With PBE, we obtain for the scandium bismuth aluminum oxide ScBiAl2O6 (space group #146) a volume of 11 Å3/atom.
Calculations on N2OBr (space group #166) with rev-vdW-DF2 yield a volume of 14 Å3/atom.
When Fe (Im-3m) is measured, the volume is 11.76 Å³/atom (298 K, diffraction). Calculations on Fe (space group #225) with SevenNet-l3i5 (machine-learned potential) yield a volume of 11 Å3/atom.
With r2SCAN, we obtain for ordered InAs0.25P0.75 (space group #215) a volume of 26 Å3/atom.
With PBEsol, we obtain for Zn10SSe8Te (space group Cm) (-1% biaxial strain in the (001) plane) a volume of 22 Å3/atom.
With SevenNet-l3i5 (machine-learned potential), we obtain for GaAl5PAs5 (space group P3m1) a volume of 18 Å3/atom.
Calculations on TaWSSe3 (space group P3m1) (-3.6% biaxial strain in the (11-20) plane) with rev-vdW-DF2 yield a volume of 20 Å3/atom.
Calculations on the Ti-Ni-Cu-Al compound TiNiCu2Al8 (space group #89) with SevenNet-l3i5 (machine-learned potential) yield a volume of 16 Å3/atom.
With GFN1-xTB (tight binding), we obtain for the cobalt nickel silicide Co2NiSi6 (space group #71) a volume of 14 Å3/atom.
With r2SCAN, we obtain for the cesium lead fluoride Cs2PbF6 (space group #225) (pressurized to 1 GPa) a volume of 21 Å3/atom.
Calculations on the yttrium hafnium manganese oxide Y4Hf3MnO14 (space group #166) with PBE+U yield a volume of 13 Å3/atom.
With LDA, we obtain for Ge5Si2C (space group P3m1) (+1% biaxial strain in the (0001) plane) a volume of 19 Å3/atom.
With MACE-MPA-0 (machine-learned potential), we obtain for Pb3GeSn2 (space group Imm2) (+4.5% biaxial strain in the (010) plane) a volume of 38 Å3/atom.
Measurements on Ti (P63/mmc) find a volume of 17.66 Å³/atom (diffraction). With SCAN, we obtain for fcc Ti a volume of 17 Å3/atom.
With PBE, we obtain for the praseodymium manganese palladium phosphide Pr2MnPd7P3 (space group #119) a volume of 18 Å3/atom.
Calculations on Ni4AgCuSn2 (space group P4/mmm) (-0.5% uniaxial strain along [100]) with PET-OMat-S (machine-learned potential) yield a volume of 14 Å3/atom.
With LDA, we obtain for the titanium niobium vanadium selenide Ti2NbVSe8 (space group #47) a volume of 22 Å3/atom.
Measurements on WS2 (R3m) find a volume of 17.74 Å³/atom (diffraction). With optB88-vdW, we obtain for rhombohedral WS2 a volume of 18 Å3/atom.
Calculations on the lead zirconium niobium oxide Pb2ZrNbO6 (space group #123) (pressurized to 12 GPa) with PBEsol yield a volume of 13 Å3/atom.
Measurements on LiPdGa2 (Fm-3m) find a volume of 13.87 Å³/atom (diffraction). Calculations on the Li-Pd-Ga compound LiPdGa2 (space group #225) with PBEsol yield a volume of 14 Å3/atom.
With PET-OMat-S (machine-learned potential), we obtain for the lutetium scandium germanide Lu2Sc2Ge3 (space group #187) (pressurized to 6 GPa) a volume of 24 Å3/atom.
Calculations on ordered IrNiSi0.5Ge1.5 (space group #6) (pressurized to 8 GPa) with PBE yield a volume of 14 Å3/atom.
Calculations on ordered In0.25Ga0.75Sb (space group #38) (pressurized to 2 GPa) with r2SCAN yield a volume of 29 Å3/atom.
When SrMnO3 (P63/mmc) is measured, the volume is 11.64 Å³/atom (diffraction). Calculations on SrMnO3 (space group Pm-3m) with PBEsol (remark: not the ground state) yield a volume of 11 Å3/atom.
Calculations on SnAs2Se4 (space group #119) with PBEsol yield a volume of 24 Å3/atom.
In the lab, W (Im-3m) shows a volume of 15.85 Å³/atom (298 K, diffraction). With PBEsol, we obtain for W (space group #229) a volume of 16 Å3/atom.
With optB86b-vdW, we obtain for the ruthenium tin carbide Ru3SnC (space group #221) a volume of 14 Å3/atom.
Calculations on the strontium hafnium lead oxide Sr2HfPbO6 (space group #225) with LAK yield a volume of 15 Å3/atom.
Calculations on GeCu2O4 (space group #121) with PET-OMat-S (machine-learned potential) yield a volume of 12 Å3/atom.
Calculations on the molybdenum nitride MoN (space group #186) (starting from the wurtzite structure) with PET-OMAD-S (machine-learned potential) yield a volume of 12 Å3/atom.
With CHGNet 0.3.0 (machine-learned potential), we obtain for Pb2TiMoO6 (space group P4/mmm) a volume of 13 Å3/atom.
With r2SCAN, we obtain for the scandium yttrium gallium nitride Sc3YGaN5 (space group #160) a volume of 12 Å3/atom.